Simulation summary

Within PET-OMAD-S (machine-learned potential), In3N2P [I-4m2] is found to have a V/N of 18.4 Å^3/atom.

MgHg6Te7 [R3m] (+0.8% uniaxial strain along [0001]) was studied in PET-MAD-S 1.6+D3(BJ) (machine-learned potential) (remark: without LO-TO splitting), where its highest phonon wavenumber at q = 0 (without LO–TO splitting) equals 267 1/cm.

Within PET-MAD-S 1.6+D3(BJ) (machine-learned potential), KCuAl2Se4 [I-4] is found to have an E_form of -0.89 eV per atom.

Within DFT (PBEsol), Sn3Se2Te [P21/m] is found to have a V/N of 27.8 Å^3/atom.

Ca3Zn3S5Se [P3m1] was studied in HSE06 hybrid DFT, where its theoretical lowest direct bandgap equals 2.713 eV.

Within r2SCAN meta-GGA, SrPd2Au [R-3m] is found to have a room-temperature resistivity of 10.1 uOhm cm.

K2Li4BiAs [Pmm2] was studied in DFT-LDA (remark: doubtful: it includes the strain energy of another functional's geometry), where its formation energy referenced to the Pmmn phases of KLi2Bi and KLi2As equals 11.54 meV atom⁻¹.

Within HSE06 hybrid DFT, KRbH2F4 [I422] is found to have a theoretical lowest direct bandgap of 8.990 eV.

Ti3NbIn2 [P4/mmm] (pressure: 10 GPa) was studied in r2SCAN meta-GGA, where its density of states within about 0.2 eV of the Fermi energy equals 0.611 states/eV per atom.

t-LaNbO4 (biaxially strained by +0.8% in the (001) plane) was studied in r2SCAN meta-GGA (remark: without LO-TO splitting), where its highest phonon wavenumber at q = 0 (without LO–TO splitting) equals 802 1/cm. In experiments on LaNbO4 (C2/c), the highest zone-centre phonon is 803 cm⁻¹ (at room temperature, by Raman spectroscopy, on a polycrystal).

Within TASK, Li2LuAlO4 [I-42m] is found to have a theoretical lowest direct bandgap of 7.460 eV.

Within HSE06 hybrid DFT, La2PdSi3 [Pmm2] (biaxially strained by +2% in the (001) plane) is found to have a theoretical VBM–CBM gap of 0.00 eV.

ZnCd3Al4As4O4 [P1] was studied in HSE06 hybrid DFT, where its theoretical density equals 4.968 g cm⁻³, its average distance from each atom to its closest neighbor equals 2.052 Å, its lattice parameter a equals 6.272 Å, its b equals 6.530 Å, its unit-cell parameter c equals 7.144 Å and its mean nearest-neighbour (NN) distance of zinc for a coordination number of 3 equals 2.071 Å.

Within r²SCAN+D4, MgBe2SeS2 [Cc] (ε_[001] = +1.2%, uniaxial) is found to have a V/N of 17.8 Å^3/atom.

ZnV2O6 [Amm2] (pressure: 2 GPa) was studied in DFT (PBEsol) (remark: without LO-TO splitting), where its highest phonon wavenumber at q = 0 (without LO–TO splitting) equals 1062 1/cm. Measurements on ZnV2O6 (C2/m) at ambient pressure find a highest zone-centre phonon of 914 cm⁻¹ (powder, Raman).

NiAs-type CrTe [P63/mmc] was studied in BEEF-vdW, where its density of states within about 0.2 eV of the Fermi energy equals 0.409 states/eV per atom, its Fermi-surface average of vF equals 3.980 10⁵ m/s, its spin polarization near the Fermi level equals 90.45 % and its highest spin moment of any atom equals 3.798 Bohr magnetons. When it is measured, the ordered moment is 2.45 μB (NiAs type, for Cr).